Computed values

| Compound | Symmetry | System | Theory | Remark | Result | experiment |
|---|---|---|---|---|---|---|
| CSi$_{4}$ | No. 12 | - | r²SCAN | - | mean distance from the C site to its 4 nearest neighbours 1.972 Å | - |
| CaReF6 | R-3 | +2% biaxial strain in the (11-20) plane | PBEsol | - | lattice constant c 14.80 Å; density 3.790 g/cm³; mean distance to the nearest neighbour 1.991 Å; shortest distance from Re to its first shell of neighbours 1.954 Å; longest distance from Re to its first shell of neighbours 1.961 Å; strain normal to the (11-20) plane -1.022 % | - |
| TiPt$_{2}$S$_{3}$Se$_{3}$ | No. 8 | -1.5% biaxial strain in the (001) plane | rVV10 | - | lowest optical phonon at the zone centre (negative if imaginary) -47.40 cm⁻¹ | - |
| Ag1 F6 Fr2 Ga1 | #225 | - | optB86b-vdW | doubtful | hole mass (harmonic mean over directions) 2.361 m_e | - |
| Y$_{3}$Ru$_{2}$Au | No. 123 | - | HSE06 | - | volume 20.6 Å³ per atom | - |
| BaMnSb | No. 129 | - | SevenNet-0 (machine-learned potential) | not the ground state | bulk modulus 34 GPa | - |
| LaCa$_{4}$Mg | No. 123 | on the lattice of SrCa4Mg | LDA | - | density of states within about 0.2 eV of the Fermi level 1.786 states/eV per atom | - |
| ordered ZnS$_{0.2}$Se$_{0.8}$ | No. 160 | -1.2% biaxial strain in the (11-20) plane | HSE06 | - | calculated band gap 2.56 eV | ZnS0.2Se0.8 (P63mc): band gap 2.84 eV (nanostructure, UV-vis absorption edge) |
| Na7LiO4 | P-43m | - | LDA | - | highest zone-centre vibration of the computed cell 398.0 cm⁻¹ | - |
| RbNa$_{2}$OCl | No. 127 | - | PBEsol+D3(BJ) | - | volume 21.5 Å³ per atom | - |
| W2Mo3N5 | P-6m2 | - | PBEsol | doubtful | resistivity from phonons at 300 K (in the basal plane) 26.56 μΩ cm; resistivity from phonons at 300 K (along c) 24.14 μΩ cm; electron-phonon coupling constant λ 1.360; electrons' mean free path at 300 K 2.410 nm | - |
| K$_{2}$MgCdSb$_{2}$ | No. 115 | - | r²SCAN | - | mean electron mass 0.16 electron masses | - |
| HfPt$_{3}$S$_{8}$ | No. 164 | - | rVV10 | without LO-TO splitting | top optical phonon 323 cm⁻¹ | - |
| Cd$_{3}$Ir$_{2}$Ag | No. 123 | - | r²SCAN | - | volume 17.1 Å³ per atom | - |
| fct FePt | - | at 3 GPa | PBEsol | - | lowest optical phonon at the zone centre (negative if imaginary) 172.4 cm⁻¹ | - |
| NbMoPd | P4/nmm | +2% biaxial strain in the (001) plane | r²SCAN | - | lowest optical phonon at the zone centre (negative if imaginary) 96.80 cm⁻¹ | - |